Simulation summary

| compound | space group | case | theory | remark | result | expt. |
|---|---|---|---|---|---|---|
| Hf$_{3}$Co$_{2}$Ir$_{2}$Si$_{5}$ | Pmm2 | - | MACE-MPA-0 (machine-learned potential) | - | wavenumber of the lowest-lying optical phonon at the Brillouin zone centre (negative if imaginary) 65.02 cm-1 | - |
| manganese sulphate | Cmcm | - | PET-OMat-S (machine-learned potential) | - | wavenumber of the lowest-lying optical phonon at the Brillouin zone centre (negative if imaginary) 96.09 cm-1 | - |
| ordered Al$_{0.5}$In$_{0.5}$S | R3m | - | DFT (LDA) | - | wavenumber of the lowest-lying optical phonon at the Brillouin zone centre (negative if imaginary) 43.24 cm-1 | - |
| Mg$_{2}$Pt$_{9}$Ir | P4/mmm | - | PET-OMat-S (machine-learned potential) | - | wavenumber of the lowest-lying optical phonon at the Brillouin zone centre (negative if imaginary) 51.35 cm-1 | - |
| NiV2Se6 | C2/m | - | rVV10 | - | wavenumber of the lowest-lying optical phonon at the Brillouin zone centre (negative if imaginary) 63.04 cm-1 | - |
| NiAgSn$_{2}$ | P2$_{1}$/m | - | PET-OMat-S (machine-learned potential) | doubtful: it relaxed to a cell whose proportions differ from the given one's by over 8% | wavenumber of the lowest-lying optical phonon at the Brillouin zone centre (negative if imaginary) 34.46 cm-1 | - |
| ordered Na$_{0.5}$Li$_{0.5}$CaBr$_{3}$ | R3 | - | PET-OMat-S (machine-learned potential) | - | wavenumber of the lowest-lying optical phonon at the Brillouin zone centre (negative if imaginary) 49.66 cm-1 | - |
| ordered GeS$_{0.2}$Te$_{0.8}$ | C2/m | - | PET-MAD-S 1.6 (machine-learned potential) | - | wavenumber of the lowest-lying optical phonon at the Brillouin zone centre (negative if imaginary) -126.7 cm-1 | - |
| Ti$_{6}$Ga$_{2}$C | Fm$\bar{3}$m | - | MACE-MPA-0 (machine-learned potential) | - | wavenumber of the lowest-lying optical phonon at the Brillouin zone centre (negative if imaginary) 98.80 cm-1 | - |
| UWN$_{4}$ | P4/mmm | biaxially strained by +1.5% in the (001) plane | SevenNet-l3i5 (machine-learned potential) | - | wavenumber of the lowest-lying optical phonon at the Brillouin zone centre (negative if imaginary) -223.6 cm-1 | - |
| ordered LuTe$_{0.5}$S$_{0.5}$ | P6$_{3}$/mmc | - | DFT-PBEsol | - | wavenumber of the lowest-lying optical phonon at the Brillouin zone centre (negative if imaginary) 64.16 cm-1 | - |
| Ti6Cr5Al | Immm | - | SevenNet-0 (machine-learned potential) | - | wavenumber of the lowest-lying optical phonon at the Brillouin zone centre (negative if imaginary) 101.3 cm-1 | - |
| PdSiP2 | Ima2 | - | MACE-MPA-0 (machine-learned potential) | - | wavenumber of the lowest-lying optical phonon at the Brillouin zone centre (negative if imaginary) -50.00 cm-1 | - |
| Cs$_{3}$CuGe$_{4}$ | Pmmn | - | MACE-MPA-0 (machine-learned potential) | - | wavenumber of the lowest-lying optical phonon at the Brillouin zone centre (negative if imaginary) 18.51 cm-1 | - |
| Ru4PdGa5 | P4/mmm | - | PET-MAD-S 1.6 (machine-learned potential) | - | wavenumber of the lowest-lying optical phonon at the Brillouin zone centre (negative if imaginary) 56.60 cm-1 | - |
| ordered CuZnS$_{0.5}$Se$_{1.5}$ | Cmmm | - | PET-MAD-S 1.6 (machine-learned potential) | - | wavenumber of the lowest-lying optical phonon at the Brillouin zone centre (negative if imaginary) -146.8 cm-1 | - |
| CaCdAs | C2/m | - | DFT-PBEsol | - | wavenumber of the lowest-lying optical phonon at the Brillouin zone centre (negative if imaginary) 67.42 cm-1; mean electronic dielectric constant ε$_{∞}$ 12.51; static refractive index n(0) averaged over directions 3.536 | - |
| MnFeIr2Co2Pb2 | P-4m2 | - | PET-OMat-S (machine-learned potential) | - | wavenumber of the lowest-lying optical phonon at the Brillouin zone centre (negative if imaginary) 37.00 cm-1 | - |
| Ba$_{2}$AuAg$_{3}$Ge$_{4}$ | P$\bar{4}$m2 | - | PET-OMAD-S (machine-learned potential) | - | wavenumber of the lowest-lying optical phonon at the Brillouin zone centre (negative if imaginary) 17.93 cm-1 | - |
| TaVNi$_{12}$In$_{2}$ | I4/mmm | - | PET-OMat-S (machine-learned potential) | - | wavenumber of the lowest-lying optical phonon at the Brillouin zone centre (negative if imaginary) 87.76 cm-1 | - |
| Pb$_{2}$TiSnO$_{6}$ | Fm$\bar{3}$m | - | DFT-PBEsol | - | wavenumber of the lowest-lying optical phonon at the Brillouin zone centre (negative if imaginary) -139.0 cm-1; mean electronic dielectric constant ε$_{∞}$ 7.190; static refractive index n(0) averaged over directions 2.681; birefringence Δn (n$_{e}$ − n$_{o}$) 0.000 | - |
| Mn3Ni5 | Cmmm | - | PET-OMat-S (machine-learned potential) | - | wavenumber of the lowest-lying optical phonon at the Brillouin zone centre (negative if imaginary) 127.8 cm-1 | - |
| W$_{5}$Al | C2/m | - | DFT-PBEsol | - | wavenumber of the lowest-lying optical phonon at the Brillouin zone centre (negative if imaginary) 116.6 cm-1 | - |
| Pb$_{2}$CdO$_{3}$ | I4/mmm | - | SevenNet-l3i5 (machine-learned potential) | - | wavenumber of the lowest-lying optical phonon at the Brillouin zone centre (negative if imaginary) -132.7 cm-1 | - |
| cubic Ba2CdWO6 | Fm-3m | with the lattice vectors of Ba2MnWO6 | MACE-MPA-0 (machine-learned potential) | - | wavenumber of the lowest-lying optical phonon at the Brillouin zone centre (negative if imaginary) -112.8 cm-1 | - |
| Rh$_{3}$AgCu$_{2}$Al$_{2}$ | Pmmm | - | MACE-MPA-0 (machine-learned potential) | - | wavenumber of the lowest-lying optical phonon at the Brillouin zone centre (negative if imaginary) 84.06 cm-1 | - |
| InCo$_{4}$NiSe$_{8}$ | F$\bar{4}$3m | - | DFT (r2SCAN) | - | wavenumber of the lowest-lying optical phonon at the Brillouin zone centre (negative if imaginary) 93.68 cm-1 | - |
| Ga$_{6}$P$_{4}$SbAs | C222 | - | DFT-PBEsol | - | wavenumber of the lowest-lying optical phonon at the Brillouin zone centre (negative if imaginary) 69.59 cm-1 | - |
| RuGaO4 | P21/c | - | MACE-MPA-0 (machine-learned potential) | - | wavenumber of the lowest-lying optical phonon at the Brillouin zone centre (negative if imaginary) 115.7 cm-1 | - |
| Ni$_{5}$PbAs | P4/mmm | - | PET-OMat-S (machine-learned potential) | - | wavenumber of the lowest-lying optical phonon at the Brillouin zone centre (negative if imaginary) 88.81 cm-1 | - |
| PbSb2O6 | P-31m | - | DFT-PBEsol | - | wavenumber of the lowest-lying optical phonon at the Brillouin zone centre (negative if imaginary) 76.00 cm-1; mean electronic dielectric constant ε$_{∞}$ 4.515; static refractive index n(0) averaged over directions 2.125 | refractive index 2.092 (at 589 nm, in the basal plane, immersion in Cargille liquids) |
| Hg$_{5}$Mg$_{2}$Se$_{7}$ | R$\bar{3}$m | - | SevenNet-l3i5 (machine-learned potential) | - | wavenumber of the lowest-lying optical phonon at the Brillouin zone centre (negative if imaginary) -66.64 cm-1 | - |